DFT results

PBE run on ZnCuH4 in Cmmm finished: volume per atom = 9 Å^3/atom
r2SCAN run on Co9NbTi2 in Cmmm finished: maximum distance from Nb to its first-shell neighbors = 2.537 Å
r2SCAN run on CoIn2F4 in I4/mmm finished: unit-cell edge length a = 3.993 Å, c-axis lattice parameter = 14.51 Å, mass per unit volume = 5.232 g/cm^3, mean nearest-neighbour distance = 2.257 Å
Stillinger-Weber (force field) run on HgCdTe2 in P3m1, (0001) plane strained biaxially by -1% finished: strain energy per atom = 1.577 meV/atom, mean in-plane stress σ∥ (positive = tensile) = -0.760 GPa
MACE-MPA-0 (machine-learned potential) run on NiPtFe6 in P-6m2 finished: ΔEf = 0.0 eV per atom
PBEsol run on ZnMgO2 in Pmc21 finished: Debye temperature from elastic wave velocities = 465.0 K
PBE run on Pd2GeBi in Cm, pressure: 5 GPa finished: maximum distance from Ge to its first-shell neighbors = 2.935 Å, dilatation ΔV/V = -4.434 %
MACE-MPA-0 (machine-learned potential) run on Ga2LuLaO6 in P4/mmm finished: lowest zone-center optical phonon frequency (negative if imaginary) = -260.8 1/cm
r2SCAN run on VSiC2 in P63mc, -1.5% uniaxial strain along [1-100] finished: unit-cell edge length a = 3.067 Å, c-axis lattice parameter = 10.54 Å, mass per unit volume = 3.949 g/cm^3, mean nearest-neighbour distance = 1.894 Å, smallest first-neighbour distance of silicon = 1.865 Å, maximum distance from Si to its first-shell neighbors = 1.922 Å
PBEsol run on In5PNSb3 in R3m finished: volume per atom = 29 Å^3/atom
HSE06@PBE run on CuAu-ordered Ga2PAs finished: theoretical band-gap energy = 1.9 eV; vs observed: Ga2PAs (alloy, F-43m): band gap 2.0 eV (300 K)
SevenNet-l3i5 (machine-learned potential) run on AlGa2ScO6 in R3, in the ScIn2AlO6 lattice finished: arithmetic mean of the Voigt and Reuss shear moduli = 34.67 GPa, VRH-averaged elastic modulus E = 94.38 GPa, C11 = 207.8 GPa, C12 = 109.9 GPa, C13 = 70.55 GPa, C33 = 139.7 GPa
LAK run on ScInSTe2, 2D form, under an in-plane biaxial strain of -1% finished: theoretical band-gap energy = 0.6 eV
optB88-vdW run on Hf4SSe7 in P3m1, +2% biaxial strain parallel to (0001), zero out-of-plane strain finished: theoretical band-gap energy = 0.8 eV
PBE run on nickel disilicide in Fm-3m, pressure: 12 GPa finished: N(E) within ~0.2 eV of EF = 0.290 states/eV per atom, Fermi velocity averaged over the Fermi surface = 6.346 10⁵ m/s, free-carrier plasma energy averaged over all directions = 5.413 eV, product of resistivity and electron mean free path, averaged over directions = 13.29 10⁻¹⁶ Ω m²; vs observed: NiSi2 (Fm-3m) at ambient pressure: plasma energy 4.6 eV
LDA run on cuprous hydride in P63mc, (10-10) plane strained biaxially by +2% finished: volume per atom = 8 Å^3/atom; vs observed: unstrained CuH (P63mc): volume 8.36 Å³/atom (diffraction)